Computed values

r2SCAN gives the Cs-Au-Ga compound CsAuGa [Cmce] a volume per atom of 39 A^3/atom. r2SCAN predicts that the calcium manganese sulfide CaMnS<sub>2</sub> [R-3m] has a net magnetization of 0.0 μB/atom. r2SCAN+U predicts that Pb<sub>3</sub>FeAs<sub>8</sub>O<sub>24</sub> [P2/m] has a crystal density of 6.32 g/cm^3 and an energy above the convex hull of competing phases of 26 meV/atom. PBE gives LuIrAl [Pnma] a net magnetization of 0.0 μB/atom. r2SCAN predicts that the sodium aluminum fluoride Na<sub>3</sub>Al<sub>2</sub>F<sub>9</sub> [R-3m] has a ΔH<sub>f</sub> of -3.5 eV/atom. PBE gives the barium iridium silicide BaIrSi [P4/nmm] a crystal density of 6.97 g/cm^3, an energy above the convex hull of competing phases of -27 meV/atom, a cohesive energy per atom of 5.33 eV/atom and a DOS at the Fermi level of 0.74 per eV per atom. PBE predicts that the Yb-Pd-Pb compound Yb<sub>2</sub>PdPb [Fm-3m] has a ΔH<sub>f</sub> of -0.5 eV/atom. HSE06 gives the potassium copper iodide KCu<sub>2</sub>I<sub>3</sub> [Cmc2<sub>1</sub>] a computed direct gap E<sub>g</sub>^dir of 2.97 eV. G0W0@r2SCAN predicts that NaPS<sub>3</sub> [C222<sub>1</sub>] has a minimum direct G0W0 band gap (r2SCAN starting point) of 4.77 eV and an energy difference between the lowest direct and fundamental quasiparticle gaps (G₀W₀, r²SCAN starting point) of 0.24 eV. HSE06 predicts that the rubidium thallium lutetium fluoride Rb<sub>2</sub>TlLuF<sub>6</sub> [P1] has a volume per atom of 21 A^3/atom. r2SCAN predicts that the cerium nickel phosphide CeNiP [P6<sub>3</sub>/mmc] has a net magnetization of 0.3 μB/atom. PBE predicts that half-Heusler ZrIrAs has a ΔH<sub>f</sub> of -0.9 eV/atom. r2SCAN+rVV10 predicts that Hg3Mn2Se3 [P-3m1] has a crystal density of 8.44 g/cm^3, a cohesive energy per atom of 2.62 eV/atom and a DOS at the Fermi level of 0.30 per eV per atom. HSEsol gives the rubidium platinum sulfide Rb<sub>2</sub>Pt<sub>3</sub>S<sub>4</sub> [Fmmm] a ΔH<sub>f</sub> of -0.9 eV/atom. r2SCAN+U+rVV10 predicts that spinel CoCr2O4 [Fd-3m] has a maximum local magnetic moment of 2.47 Bohr magnetons, a J<sub>s</sub> of 0.48 T and an energy gain of the FM state over the most stable alternative spin configuration of -52 meV per magnetic atom. In the lab, CoCr2O4 (Fd-3m) shows a net moment of 0.0114 μB/atom (the net moment of a conical spiral, on a single crystal). r2SCAN gives the lithium beryllium hydride Li<sub>2</sub>BeH<sub>4</sub> [I4<sub>1</sub>/a] a volume per atom of 10 A^3/atom. In the lab, Li2BeH4 (P21/c) shows a volume of 8.76 Å³/atom (293 K, diffraction). r2SCAN predicts that the Li-Sn compound Li<sub>13</sub>Sn<sub>5</sub> [P-3m1] has a volume per atom of 18 A^3/atom. Measurements on Li13Sn5 (P-3m1) find a volume of 18.20 Å³/atom (diffraction). HSEsol gives CsKNaSb [F-43m] a computed band gap of 1.5 eV. r2SCAN gives KSi<sub>2</sub>BO<sub>6</sub> [P1] a crystal density of 2.64 g/cm^3, an energy above the convex hull of competing phases of 58 meV/atom and a cohesive energy per atom of 6.14 eV/atom. r2SCAN+rVV10 predicts that the Cs-Hg-Sn compound Cs<sub>2</sub>HgSn [Cmcm] has a net magnetization of 0.0 μB/atom. PBE predicts that (H3O)LuF4 [Cc] has a crystal density of 4.79 g/cm^3, an energy above the convex hull of competing phases of 40 meV/atom and a cohesive energy per atom of 4.56 eV/atom. PBE+U linear response, Monte Carlo gives the actinium manganese iron oxide Ac<sub>2</sub>MnFeO<sub>6</sub> [P-1] (transition: Curie) a T<sub>C</sub> from linear-response J<sub>ij</sub> of 420 K. HSE06 predicts that the barium mercury hafnium oxide Ba<sub>3</sub>HgHf<sub>4</sub>O<sub>12</sub> [I4/mmm] has a volume per atom of 14 A^3/atom. G0W0@r2SCAN (with r2SCAN's spin-orbit coupling added) predicts that BiMgO<sub>2</sub>Cl [P2<sub>1</sub>/m] has a computed smallest direct gap from G0W0 with spin-orbit coupling of 5.59 eV and a computed G₀W₀+SOC gap difference E<sub>g</sub>(direct) − E<sub>g</sub>(fundamental) of 0.24 eV. r2SCAN+U gives GeVCl4 [I212121] a net magnetization of 0.0 μB/atom. r2SCAN+rVV10 predicts that SrEuSiO<sub>4</sub> [P-3m1] (remark: the magnetic order is undecided) has a net magnetization of 1.0 μB/atom. r2SCAN+rVV10 predicts that Ag<sub>2</sub>HgSI<sub>2</sub> [Cmc2<sub>1</sub>] has a volume per atom of 31 A^3/atom. In the lab, it shows a volume of 30.60 Å³/atom (diffraction). r2SCAN gives BaPt4Au [Cmmm] a computed band gap of 0.0 eV. r2SCAN+rVV10 predicts that InTeF<sub>7</sub> [P-1] has a ΔH<sub>f</sub> of -2.5 eV/atom. r2SCAN gives MgAu2Ga [P63/mmc] a volume per atom of 18 A^3/atom. As measured, MgAu2Ga (P63/mmc) has a volume of 17.91 Å³/atom (297 K, diffraction). r2SCAN gives the Cr-Os-Be compound CrOs<sub>2</sub>Be [Fm-3m] (remark: the magnetic order is undecided) a maximum local magnetic moment of 0.50 Bohr magnetons, a J<sub>s</sub> of 0.09 T, a magnitude of the spin polarization at the Fermi level of 48 % and an energy gain of the FM state over the most stable alternative spin configuration of 0.0 meV per magnetic atom. r2SCAN gives Cm<sub>2</sub>O<sub>2</sub>(CN<sub>2</sub>) [P-3m1] a crystal density of 8.79 g/cm^3, an energy above the convex hull of competing phases of -76 meV/atom and a cohesive energy per atom of 6.53 eV/atom.